Calculated properties

According to DFT-PBEsol, AcGaF6 [R-3m] (at p = 8 GPa) has a mean atomic volume of 11.9 Å³/atom.
According to DFT-r2SCAN, SrMg2TeO6 [R-3] (at p = 10 GPa) has a mean atomic volume of 11.9 Å³/atom.
At the DFT-r2SCAN level, LaHfNbO6 [P-31c] (-0.5% (0001) biaxial strain) shows a mean atomic volume of 14.3 Å³/atom.
According to SevenNet-l3i5 (machine-learned potential), MoPd3Se8 [R-3] has a mean atomic volume of 20.3 Å³/atom.
At the DFT-PBEsol level, LiRhF4 [Cmmm] (+2.4% uniaxial strain along [010]) shows a mean atomic volume of 11.6 Å³/atom.
At the MACE-MPA-0 (machine-learned potential) level, Mg4SiGeO8 [P3m1] shows a mean atomic volume of 11.1 Å³/atom.
According to DFT-HSE06, TlGa3Al2As6 [P3m1] has a mean atomic volume of 24.0 Å³/atom.
According to DFT-PBEsol, Ca3PdAl3Ge2 [P-62m] has a mean atomic volume of 20.0 Å³/atom.
According to DFT-PBEsol, Ga2SnTe [I-42d] has a mean atomic volume of 29.6 Å³/atom.
According to DFT-r2SCAN, wurtzite MgTe [P63mc] has a mean atomic volume of 33.7 Å³/atom. Experiment gives it a volume of 32.42 Å³/atom (diffraction).
At the DFT-HSE06 level, Na3As-type K3As [P63/mmc] shows a mean atomic volume of 37.6 Å³/atom. Experiment gives it a volume of 36.99 Å³/atom (diffraction).
According to DFT-PBEsol, LiIO3 [P63] (at 5 GPa) has a mean atomic volume of 11.6 Å³/atom. Experimentally, LiIO3 (P63) at ambient pressure has a volume of 13.44 Å³/atom (diffraction).
According to vdW-DF-C09, Mg5Se2Te3 [I-4m2] has a mean atomic volume of 31.0 Å³/atom.
According to DFT-HSE06, Sr6Pb2SO [Fm-3m] has a mean atomic volume of 31.7 Å³/atom.
At the DFT-r2SCAN level, LaNbO4 [P2/c] shows a mean atomic volume of 13.8 Å³/atom. In the lab, LaNbO4 (C2/c) shows a volume of 13.85 Å³/atom (diffraction).
At the GAM level, Ga3AlAs3Sb [R3m] shows a mean atomic volume of 26.3 Å³/atom.
At the PET-MAD-S 1.6 (machine-learned potential) level, Ca2Sn2SbP [P4mm] shows a mean atomic volume of 28.6 Å³/atom.
According to r2SCAN+D3(BJ), ScZr2ZnCu2Al3 [Amm2] has a mean atomic volume of 16.6 Å³/atom.
At the DFT-HSE06 level, Ga3BP4 [P-4m2] shows a mean atomic volume of 18.0 Å³/atom.
According to revTPSS, tetragonal zircon BiVO4 [I41/amd] (-1.6% (001) biaxial strain) has a mean atomic volume of 14.2 Å³/atom. In experiments on unstrained BiVO4 (I41/amd), the volume is 14.63 Å³/atom (diffraction).
At the CHGNet 0.3.0 (machine-learned potential) level, Cu2In [C2/c] shows a mean atomic volume of 15.2 Å³/atom.
At the DFT-HSE06 level, Mg3CuGa3Ge2 [P-62m] shows a mean atomic volume of 17.7 Å³/atom.
At the r2SCAN+rVV10 level, NaGaGeO4 [I-4] shows a mean atomic volume of 13.9 Å³/atom.
According to PET-OMat-S+D3(BJ) (machine-learned potential), SrCaMgAs2 [Cmc21] has a mean atomic volume of 25.6 Å³/atom.
According to PBE0-1/3, Ga2AlAsSe2S [Cm] has a mean atomic volume of 24.0 Å³/atom.
At the DFT-r2SCAN level, CdHgZn2S4 [Cm] shows a mean atomic volume of 22.5 Å³/atom.
According to DFT-r2SCAN, Sn2HfSiO8 [C2/m] has a mean atomic volume of 11.0 Å³/atom.
According to DFT (LDA), GaAl3As2Sb2 [Cm] has a mean atomic volume of 25.2 Å³/atom.
At the DFT-PBEsol level, Cd6SeS3Te2 [C2] shows a mean atomic volume of 28.2 Å³/atom.
According to PET-OMAD-S (machine-learned potential), Ta2Si [I4/mcm] (+1.2% (110) biaxial strain) has a mean atomic volume of 16.1 Å³/atom.
At the DFT-PBEsol level, Cd4ZnSTe4 [R3m] (-0.5% (11-20) biaxial strain) shows a mean atomic volume of 30.7 Å³/atom.
According to DFT-PBEsol, NiGe [Pmmn] has a mean atomic volume of 12.8 Å³/atom. In experiments on NiGe (Pnma), the volume is 13.40 Å³/atom (diffraction).